First-principles data

crystal, space group, method, result, observed
CoCsKO3, P21/m, r2SCAN+U, theoretical smallest direct gap 1.81 eV, -
Fe6RuBe2, R-3, r2SCAN, atomic volume 11.2 A^3/atom, -
B2BaF2O3, Pnc2, r2SCAN, elastic shear modulus 69 GPa; elastic modulus 169 GPa, -
H6NO2P, Cmme, r2SCAN+D4, theoretical smallest direct gap 5.70 eV, -
Al2B4V5, Immm, r2SCAN, magnetic moment 0.00 μB per atom, -
gadolinium monosilicide, Pnma, r2SCAN, formation energy from the elements -0.84 eV/atom, -
Ba7CaFeY, R-3m, r2SCAN, density ρ 3.51 g/cc; cohesive energy 2.46 eV/atom, -
Hf5NiSb2, I4/mcm, r2SCAN, density ρ 12.24 g/cc; E_hull (compound itself excluded from the hull) 54 meV atom⁻¹; cohesive energy 5.70 eV/atom; electronic DOS g(EF) 0.79 per eV per atom, -
BeU2, P6/mmm, r2SCAN, elastic shear modulus 196 GPa; elastic modulus 430 GPa, -
Mn3O6Pt, Cmmm, r2SCAN+U, atomic volume 10.6 A^3/atom, -
LuCrB4, Cmmm, r2SCAN, compression modulus 211 GPa, -
Cl2CsCu, Amm2, r2SCAN+rVV10, density ρ 3.91 g/cc; E_hull (compound itself excluded from the hull) 79 meV atom⁻¹; cohesive energy 3.32 eV/atom, -
Mn2PdPt, Pmmm, r2SCAN, highest magnetic moment on any atom 4.07 μ_B; μ0M 0.00 T; Fermi-level spin polarization magnitude 0.0 %; min(E_non-FM) − EFM -185 meV per magnetic atom, "Mn2PdPt (L1_0 (CuAu-I type), Pt/Pd disordered, P4/mmm): ordered moment = 4.093 μB (for Mn, 296 K, neutron powder diffraction)"
ThSe2S, Pnma, r2SCAN, formation energy from the elements -1.67 eV/atom, -
HfRhBi, F-43m, PBE, magnetic moment 0.00 μB per atom, -
BaNa4O3, P3m1, r2SCAN, formation energy from the elements -1.61 eV/atom, -
La2N6ReTa, R3, r2SCAN+rVV10, theoretical band gap 1.14 eV, -
Al2VO4, Cmmm, r2SCAN+U, formation energy from the elements -2.54 eV/atom, -
Cs6GaSb3, P21/m, r2SCAN+rVV10, density ρ 4.73 g/cc; E_hull (compound itself excluded from the hull) -58 meV atom⁻¹; cohesive energy 2.24 eV/atom, -
La2O5Te, Cc, PBE, formation energy from the elements -2.56 eV/atom, -
CoMn2Sb, F-43m, PBE, density ρ 9.00 g/cc; E_hull (compound itself excluded from the hull) 156 meV atom⁻¹; cohesive energy 3.80 eV/atom; electronic DOS g(EF) 0.74 per eV per atom, -
K5O4Y, I-42m, r2SCAN, magnetic moment 0.00 μB per atom, -
Na3Fe(PO4)2, C2/c, r2SCAN+U, magnetic moment 0.00 μB per atom, "saturation moment per atom = 0.375 μB (powder, in a saturating field, 1.4 K, pulsed-field magnetisation to 50 T)"
WCoP, Pnma, PBE, magnetic moment 0.00 μB per atom, -